Calculations on Al4PtCuTi2 (P4/mmm) with r2SCAN yield a volume of 14.9 Å^3/atom.

With PBEsol, we obtain for CaCo2B2N (I4/mmm) a wavenumber of the lowest-lying optical phonon at the Brillouin zone centre (negative if imaginary) of 190.0 cm⁻¹.

With r2SCAN+D3(BJ), we obtain for BaSeS (Cmcm) an electron effective mass of 0.60 m_e.

With PBEsol, we obtain for a neutral selenium vacancy (V_Se) in Y8GeSe3S3 (R-3m) (cell size N_atoms = 30) a DOS within ~0.4 eV of E_F of 0.446 states/eV per atom.

With HSE06, we obtain for the (10-10) facet of SnHfS2 (R-3m) (10.0 Å thick layer) (remark: doubtful) a DOS within ~0.2 eV of E_F of 0.235 states/eV per atom.

With MACE-MPA-0 (machine-learned potential), we obtain for substitutional chlorine on the sulfur site (Cl_S) (next to 1 Li) in Tl2ThLi2S4 (C2/m) (substitution level 1/16) a substitution energy E_sub of -0.68 eV.

Calculations on the (10-10) surface of Ti3Ir2In3 (P-62m) (6.3 Å film) with PET-MAD-S 1.6 (machine-learned potential) yield an E_surf of 2.07 J/m2.

Calculations on substitutional tungsten on the molybdenum site (W_Mo) (site 3 of 3) in Rh5Mo3 (Amm2) (substitution level 1/12) with optB88-vdW (remark: doubtful: it includes the strain energy of another functional's geometry) yield a substitution energy E_sub of -0.01 eV.

Calculations on a neutral platinum vacancy (V_Pt) (14-fold site) in AgPt3Sc4 (R-3m) (cell size N_atoms = 32) with HSE06 yield a DOS within ~0.4 eV of E_F of 0.461 states/eV per atom.

Calculations on substitutional copper on the platinum site (Cu_Pt) in A15 PtNb3 (Pm-3n) (substitution level 1/8) with HSE06 yield a DOS within ~0.4 eV of E_F of 0.787 states/eV per atom.

Calculations on substitutional tin on the gallium site (Sn_Ga) in Ga2Ba3Si4 (C2/m) (substitution level 1/6) with HSE06 (remark: doubtful: it includes the strain energy of another functional's geometry) yield a substitution energy E_sub of 0.50 eV.

Calculations on Sn3Ni12Sb (P4/mmm) with LAK yield a DOS within ~0.4 eV of E_F of 0.625 states/eV per atom.

Calculations on Zn2AlNO2 (Cmc21) with GW (G₀W₀@PBEsol) yield a calculated energy band gap of 3.30 eV.

With HSE06, we obtain for potassium niobate (Amm2) (remark: doubtful) a directional harmonic mean hole mass ⟨1/m_h*⟩⁻¹ of 1.540 m_e.

Calculations on substitutional platinum on the copper site (Pt_Cu) in rhombohedral β-CuCNS (substitution level 1/8) with HSE06 (remark: doubtful: a missing or small moment may come from starting with too little spin, or none) yield a calculated HOMO-LUMO energy gap ΔE_HL of 0.000 eV.

With SevenNet-0 (machine-learned potential), we obtain for PdMg5 (P4/mmm) a bulk modulus of 48 GPa.

Calculations on substitutional indium on the silver site (In_Ag) in β-silver aluminate (substitution level 1/8) with optB86b-vdW (remark: doubtful: it includes the strain energy of another functional's geometry) yield a substitution energy E_sub of -0.83 eV.

Calculations on InZr2N (Cmcm) with PBEsol yield a formation enthalpy of -1.15 eV atom⁻¹.

Calculations on the (100) surface of LaZnAs2 (P4/nmm) (4.1 Å film) with HSE06 yield a vacuum work function of 4.35 eV.

With r2SCAN, we obtain for CsC (Pnma) a lattice constant a of 9.615 Å, a b of 5.029 Å, a cell length c of 10.43 Å, a D_calc of 3.817 g/cm³, a mean nearest-neighbour distance of 2.278 Å and a minimum interatomic distance of 1.262 Å. Measurements on it find a = 9.545, b = 5.001, c = 10.374 Å (on the paper's own axes).

With PET-MAD-S 1.6 (machine-learned potential), we obtain for CdYCu (P-62m) a formation enthalpy of -0.34 eV atom⁻¹.

Calculations on the (100) surface of HfNiGe (Pnma) (9.7 Å film) with SG4 yield a DOS within ~0.2 eV of E_F of 0.567 states/eV per atom.

Calculations on N substituting for S in Na3VO3S (R3c) (1 in 4) with PBEsol (remark: doubtful: two programs disagree under PBEsol) yield a substitution energy E_sub of 3.60 eV.

With HSE06, we obtain for the (11-20) facet of CuAuY2Si2 (P-6m2) (4.2 Å thick layer) (remark: doubtful: this k-mesh is coarse for a metal) an ionization potential of 4.15 eV.